Calculated properties

crystal  symmetry  system  theory  remark  result  experiment
B4 Hf1 Zr1  P6/mmm, No. 191  (10-10) biaxial strain, ε = -3%  OFR2  -  atomic volume 10 Å³ per atom  -
Fe1 Si2 Ti2  P4/mbm, No. 127  -  LDA  doubtful: it includes the strain energy of another functional's geometry  formation enthalpy -0.8 eV per atom  -
C4H10Se  P1, No. 1  -  DD-r2SCANH  -  theoretical min. direct gap 6.589 eV  -
Cl6 In1 Lu1  C2/c, No. 15  -  r2SCAN+D3(BJ)  -  atomic volume 27 Å³ per atom  -
C6 Ge1 Hf6 Sn1  R3m, No. 160  -  LAK  doubtful: it includes the strain energy of another functional's geometry  formation enthalpy -0.2 eV per atom  -
Al3 As5 In4 N2  R3m, No. 160  -  PBEsol  -  formation enthalpy -0.1 eV per atom  -
Ge1 Nb7  I4/mmm, No. 139  -  PET-OMat-S (machine-learned potential)  -  K0 156 GPa  -
Au1 K3 Na2 O2 Te1  P-4m2, No. 115  (001) biaxial strain, ε = +2%  HSE06  -  me* 1.00 m_e  -
Ca1 Hf1 N2  P4/nmm, No. 129  -  r2SCANh  -  theoretical band-gap energy 2.9 eV  -
Pt3Ni3Cd2  Pmmm  spins ferromagnetic  BLYP  -  total magnetic moment per atom 0.2 μ_B/atom  -
NbF5 (niobium pentafluoride)  P4/n, No. 85  6 GPa  HSE06+D3  -  atomic volume 12 Å³ per atom  NbF5 (C2/m) at ambient pressure: volume 14.72 Å³/atom (diffraction)
C2 N2 O6 S2  C2/c, No. 15  -  r2SCAN+D3(BJ)-ATM  -  atomic volume 13 Å³ per atom  -
Mn2 Si1 Sn1 Y1  I4mm, No. 107  -  MVS  -  total magnetic moment per atom 0.0 μ_B/atom  -
Al2 La1 Lu1 O6  P-3m1, No. 164  20 GPa  HSE06  -  theoretical band-gap energy 5.6 eV  -
In7AlAs2Sb6  Pm  -  PET-MAD-S 1.6 (machine-learned potential)  -  formation enthalpy -0.3 eV per atom  -
Ge1 Ni1 V6  Pm-3, No. 200  -  r²SCAN  doubtful: it includes the strain energy of another functional's geometry  formation enthalpy -0.2 eV per atom  -
KNbO3 (potassium niobate)  Pm-3m, No. 221  12 GPa  MVS  doubtful  directional harmonic mean hole mass ⟨1/mh*⟩⁻¹ 1.386 m_e  -
Ba1 Ge2 Pb1 Ru1  I4mm, No. 107  -  PBEsol+DMFT  -  largest persistent d-electron local moment in the paramagnet 0.142 μB; maximum instantaneous local moment of a d shell 1.455 μB; m*/m_band 1.103  -
Au3 Pt2 Y3  P-62m, No. 189  -  LDA  doubtful: it includes the strain energy of another functional's geometry  formation enthalpy -1.0 eV per atom  -
Au3 K1 Li1 Na1 P2  R3m, No. 160  -  r²SCAN  -  atomic volume 22 Å³ per atom  -
Ba1 Ni1 O8 S2  R-3, No. 148  constrained to the BaNiSe2O8 lattice  HSE06  -  absorption edge at α = 10 μm⁻¹ 6.591 eV; reflectance at 589 nm 5.561 %; n at 589 nm 1.617; extinction coefficient at 589 nm 0.000; n at 193 nm 1.845; extinction coefficient at 193 nm 0.011  -
LiNbO3 (lithium niobate)  C2/m, No. 12  -  PBEsol  -  polycrystalline shear modulus in the Voigt-Reuss-Hill approximation 39.69 GPa; isotropic Young's modulus in the Voigt–Reuss–Hill (VRH) scheme 102.5 GPa; isotropic Poisson ratio (VRH) 0.291; polycrystalline longitudinal sound velocity 5.700 km s⁻¹; aggregate shear-wave velocity VS 3.094 km s⁻¹  LiNbO3 (R3c): Young's modulus 170 GPa, longitudinal speed of sound 6.57 km/s (acoustic velocity for backward Brillouin scattering), transverse speed of sound 3600 m/s (single crystal, quasi-shear wave, about 5 deg from Z axis in Y-Z plane); LiNbO3 (trigonal, R3c): shear modulus 66.2 GPa (single crystal, 293 K, Hill average of single-crystal constants, adiabatic, resonance), Poisson's ratio 0.258 (single crystal, 293 K, Hill average of single-crystal constants, adiabatic, resonance)
HfMnIrGe  F-43m  -  PBEsol  -  softest optical mode frequency at q = 0 (negative if unstable) 171.0 cm⁻¹  -
Ag1 Ir6 Pt1  P4/mmm, No. 123  -  optB88-vdW  -  theoretical band-gap energy 0.0 eV  -
Cd2 S3 Sn2 Te1  P4mm, No. 99  -  HSE06  -  electronic DOS in a window of about ±0.2 eV centered on the Fermi energy 0.042 states/eV per atom  -
Ag2 S4 Sn1 Zn1  I222, No. 23  -  PET-OMAD-S (machine-learned potential)  doubtful: it relaxed to a cell whose proportions differ from the given one's by over 8%  K0 28 GPa  -
Ag2 F3  P4/mmm, No. 123  -  PET-MAD-S 1.6 (machine-learned potential)  -  E − E(R-3c) 73.59 meV atom⁻¹  -
LiLuRhSb  F-43m  on the lattice of LiScRhSb  HISS  -  me* 0.32 m_e  -
As3 B4 Ga1 P1 Sb1  P1, No. 1  3 GPa  PBEsol  -  directional harmonic mean hole mass ⟨1/mh*⟩⁻¹ 0.230 m_e  -
anatase titanium dioxide  -  (001) biaxial strain, ε = -3%  PBEsol  -  softest optical mode frequency at q = 0 (negative if unstable) 132.9 cm⁻¹; mean electronic dielectric constant ε∞ 6.566; orientationally averaged refractive index in the long-wavelength limit 2.562; Δn (ne − no) -0.133  unstrained TiO2 (anatase, I41/amd): electronic permittivity 6.25 (single crystal, from square of refractive index), refractive index 2.55 (powder), size of the birefringence 0.07 (single crystal, at 589 nm)
C18H12CuS12  P-1, No. 2  (010) biaxial strain, ε = +1.5%  TM  -  electronic DOS in a window of about ±0.4 eV centered on the Fermi energy 0.138 states/eV per atom  -
Co1 Hf2 V3  R-3m, No. 166  -  PBEsol  -  atomic volume 15 Å³ per atom  -